Simulation summary

Calculations on Cu2TiF6 in P-31m, #162 with PET-MAD-S 1.6+D3(BJ) (machine-learned potential) yield a volume of 11.7 Å³/atom.
Calculations on InPO4 in I-4, #82 with DFT-r2SCAN yield a computed bandgap energy of 4.10 eV. Experiment gives InPO4 (orthorhombic, Cmcm) a band gap of 4.5 eV.
Calculations on PtCoSi in F-43m, #216 (with the lattice vectors of PtPdSi) with DFT-r2SCAN yield a net magnetic moment μ of 0.14 μB/atom.
With HISS, we obtain for TaPt2Al in P4/mmm, #123 a lowest zone-centre optic mode frequency (negative when imaginary) of 90.05 cm-1.
Calculations on Hf2Si in I4/mcm, #140 (-2% [110] uniaxial strain) with DFT-HSE06 yield a volume of 18.5 Å³/atom.
With DFT-PBEsol, we obtain for InAl3PAs3 in Pmm2, #25 (-2% [010] uniaxial strain) (remark: doubtful) an orientationally averaged electronic relative permittivity εr,∞ of 10.10 and a n_avg (long-wavelength limit, mean over directions) of 3.178.
With DFT-PBEsol, we obtain for W2TiSi2C5 in R3m, #160 a density of states within about 0.2 eV of the Fermi energy of 0.360 states/eV per atom.
With EAM (force field), we obtain for Ni5Al2 in R-3m (remark: without LO-TO splitting) a maximum zone-center phonon frequency (no LO-TO splitting) of 341 cm-1.
Calculations on Au2HgSiS3Se in Cm, #8 with r2SCAN+D3(BJ)-ATM (remark: doubtful: it relaxed to a cell whose proportions differ from the given one's by over 8%) yield a volume of 23.0 Å³/atom.
Calculations on CaZrF6 in R-3 with DFT-PBEsol yield a total (electronic + ionic) dielectric constant of 5.8.
Calculations on LiScCu4 in F-43m, #216 with DFT-HSE06 (remark: without LO-TO splitting) yield a maximum zone-center phonon frequency (no LO-TO splitting) of 330 cm-1.
With DFT-PBEsol, we obtain for Ru2FePd5 in I4/mmm (remark: not the ground state) a K0 of 230 GPa.
Calculations on ordered MgS0.5Te0.5 in P3m1, #156 (+0.75% (0001) biaxial strain) with DFT-r2SCAN yield an a-axis length of 4.318 Å, a c of 6.930 Å, a crystallographic density Dx of 3.091 g/cm³, a mean nearest-neighbour (NN) spacing of 2.542 Å, a shortest Mg–neighbor distance in the first coordination shell of 2.441 Å and a maximum distance from Mg to its first-shell neighbors of 2.806 Å.
With r2SCAN+D3(BJ)-ATM, we obtain for CdHgSTe in R3m, #160 (-3.6% (10-10) biaxial strain) a volume of 28.9 Å³/atom.
Calculations on Zn2Hg4STe5 in P3m1, #156 with DFT-PBEsol yield an elastic tensor component C44 of 14.27 GPa, a Poisson's ratio from the Hill-averaged bulk and shear moduli of 0.341, an isotropic aggregate VP of 3.057 km s⁻¹, a polycrystalline transverse sound velocity of 1.501 km s⁻¹ and a θD^el of 160.4 K.
With DFT-r2SCAN, we obtain for Be5Co in F-43m, #216 a crystallographic density Dx of 3.611 g/cm³, a mean nearest-neighbour (NN) spacing of 2.147 Å, an a-axis length of 5.762 Å and an average nearest-neighbor distance at the 16-coordinate Co site of 2.415 Å. Experimentally, it has a = 5.852 Å (UNi5 type). Experimentally, Be5Co (phase not stated) has a density of 3.446 g/cm³ (X-ray density).
With GW (G0W0@r2SCAN), we obtain for β-GaS a computed direct gap Eg,dir of 3.155 eV. Experiment gives GaS (P63/mmc) a smallest direct gap of 2.92 eV (modulated reflectance at room temperature).
Calculations on Zn2PN3 in Cmc21 with DFT-r2SCAN yield an a-axis length of 9.329 Å, a b lattice parameter of 5.448 Å, a c of 4.931 Å, a crystallographic density Dx of 5.400 g/cm³ and a mean nearest-neighbour (NN) spacing of 1.756 Å. Measurements on it find a = 9.378, b = 5.477, c = 4.924 Å (powder X-ray diffraction, on the paper's own axes).
With DFT-r2SCAN, we obtain for ordered Ga0.75Al0.25P in P-4m2, #115 (+1.5% (001) biaxial strain) an a-axis length of 3.919 Å, a c of 10.75 Å, a crystallographic density Dx of 3.621 g/cm³, a mean nearest-neighbour (NN) spacing of 2.375 Å, a shortest P–neighbor distance in the first coordination shell of 2.374 Å and a maximum distance from P to its first-shell neighbors of 2.379 Å.
Calculations on CsAuMgTe2 in Cmme, #67 with DFT-PBEsol yield a K0 of 18 GPa.
Calculations on Ba2ZnSeO6 in Fm-3m, #225 with DFT-HSE06 yield a me* of 0.22 m_0.
Calculations on CsCa4P2As in P4/mmm with DFT-PBEsol yield an E_form of -0.89 eV atom⁻¹.
With PET-OMAD-S (machine-learned potential), we obtain for BaAs in P-6m2, #187 a volume of 34.8 Å³/atom.
Calculations on RuCuGa2 in P4/mmm, #123 (with the lattice vectors of RuIrGa2) with vdW-DF2 (remark: doubtful) yield a mean magnitude of the group velocity on the Fermi surface of 5.146 10⁵ m/s.